| crystal | space group | case | theory | remark | result | experiment |
|---|---|---|---|---|---|---|
| Zr5TaC4 | P3m1 | - | PW91 | - | calculated bandgap energy 0.00 eV | - |
| GdReB4 | Pbam | - | PBE+U | - | unit cell dimension a 6.008 angstrom; unit cell dimension b 11.62 angstrom; c lattice constant 3.639 angstrom | - |
| ordered Ga0.75Al0.25Sb | P3m1 | - | MACE-MPA-0 (machine-learned potential) | without LO-TO splitting | maximum zone-center phonon frequency (no LO-TO splitting) 285 cm-1 | - |
| GeO2 | Ima2 | - | PBE+D3(BJ) | - | calculated bandgap energy 3.37 eV | GeO2 (rutile, P42/mnm): band gap = 4.68 eV (10 K, optical absorption) |
| Co2NiGaN | P4/mmm | - | DFT-PBEsol | - | magnetic moment 0.30 μB per atom | - |
| NiAl | P4/mmm | on the lattice of TiAl | DFT-PBE | - | transverse acoustic velocity v_T in polycrystalline form 2.241 km s⁻¹; elastic Debye temperature θ_D 290.6 K | - |
| In2GaAlAs4 | I-4 | - | PBE0@PBE | - | calculated min. direct gap 1.616 eV | - |
| SrCaMoWO8 | I-4 | +1% biaxial strain in the (001) plane | PET-MAD-S 1.6 (machine-learned potential) | - | volume per atom 14.0 Å³/atom | - |
| D022 TiAl3 | - | - | PET-MAD-S 1.6 (machine-learned potential) | - | C44 100.2 GPa; ν_VRH 0.157; v_L (polycrystal) 7.920 km s⁻¹; transverse acoustic velocity v_T in polycrystalline form 5.052 km s⁻¹; elastic Debye temperature θ_D 660.9 K | C44 = 92 GPa (tetragonal, single crystal), Poisson's ratio = 0.18, Debye temperature = 681 K (single crystal, 295 K, from elastic constants, ultrasonic velocities) |
| InGa3Al2N6 | Cm | - | PET-OMat-S (machine-learned potential) | - | volume per atom 12.0 Å³/atom | - |
| Pb2ZnN2 | I4/mmm | at 2.5 GPa | DFT-HSE06 | - | calculated bandgap energy 0.00 eV | - |
| SnGeTe2 | C2/m | C2/m order | MACE-MPA-0 (machine-learned potential) | - | formation energy per atom -0.20 eV/atom | - |
| MnNBr | P-6m2 | at 1 GPa | DFT (LDA) | not the ground state | magnetic moment 1.33 μB per atom | - |
| GaAlNP | Pmm2 | -2% biaxial strain in the (001) plane | DFT-PBE | doubtful | density of states within about 0.2 eV of the Fermi energy 0.067 states/eV per atom | - |
| La2PN | P4/mmm | - | MACE-MPA-0 (machine-learned potential) | - | lowest zone-centre optic mode frequency (negative when imaginary) -196.6 cm-1 | - |
| γ-Li3PO4 | - | - | HSE06@PBE | - | calculated min. direct gap 7.582 eV | band gap = 8.0 eV (γ, single crystal) |
| Sn2CSi2 | R3m | - | SevenNet-0 (machine-learned potential) | without LO-TO splitting | maximum zone-center phonon frequency (no LO-TO splitting) 755 cm-1 | - |
| InGa4P4Sb | R3m | +1% uniaxial strain along [0001], other dimensions held | DFT-PBEsol | - | mean NN distance 2.409 angstrom; shortest center-to-vertex distance in the In coordination polyhedron 2.503 angstrom; d_max from In to its first coordination shell 2.557 angstrom | - |
| YbMg2SbBi | P3m1 | -2.25% uniaxial strain along [0001] | DFT-PBE | - | lowest zone-centre optic mode frequency (negative when imaginary) 65.61 cm-1 | - |
| Nb6PtPd | P4/mmm | +0.5% biaxial strain in the (110) plane | DFT-PBE | - | density of states within about 0.2 eV of the Fermi energy 1.037 states/eV per atom; strain energy 0.523 meV/atom; average in-plane stress (σ_xx + σ_yy)/2 (tensile > 0) 1.351 GPa | - |
| SnO2 | Cc | - | DFT-PBE | - | mass density 3.600 g/cm^3; mean NN distance 1.963 angstrom; unit cell dimension a 5.741 angstrom; unit cell dimension b 10.11 angstrom; c lattice constant 9.584 angstrom; angle between the a and c axes of the conventional cell 90.49 deg | SnO2 (cassiterite, P42/mnm): density = 7.02 g/cm³ (specific gravity) |
| SrPbZr2O6 | Pmm2 | - | DFT-PBEsol | - | volume per atom 14.3 Å³/atom | - |
| HgZnS2 | P63mc | - | DFT-PBEsol | - | incompressibility 67 GPa | - |
| CoTe2 | P6_3/mmc | - | LDA (VWN) | doubtful: it includes the strain energy of another functional's geometry | energy relative to the Pnnm phase 148.0 meV/atom | - |
| CdMn2SnO6 | P-3m1 | - | PET-OMat-S (machine-learned potential) | - | C44 49.69 GPa | - |
| Ga2BAs3 | Imm2 | - | MACE-MPA-0 (machine-learned potential) | - | volume per atom 20.3 Å³/atom | - |
| NiSi2 | Fm-3m | - | DFT (LDA) | - | volume per atom 12.8 Å³/atom | volume = 13.17 Å³/atom (diffraction) |
| ScSbO4 | Cmmm | - | HSEsol | - | calculated bandgap energy 2.99 eV | - |
| CoPdNi | P3m1 | - | SevenNet-0 (machine-learned potential) | - | volume per atom 12.6 Å³/atom | - |
| C54-TiSi2 | - | +1% biaxial strain in the (001) plane | DFT-r2SCAN | - | density of states within about 0.2 eV of the Fermi energy 0.343 states/eV per atom | - |
| MoP | P-6m2 | -1% uniaxial strain along [11-20] | DFT-PBEsol | - | volume per atom 14.1 Å³/atom | unstrained MoP (P-6m2): volume = 14.35 Å³/atom (diffraction) |
| CaH2 | Fm-3m | at 1.5 GPa | vdW-DF-C09 | - | calculated bandgap energy 0.00 eV | - |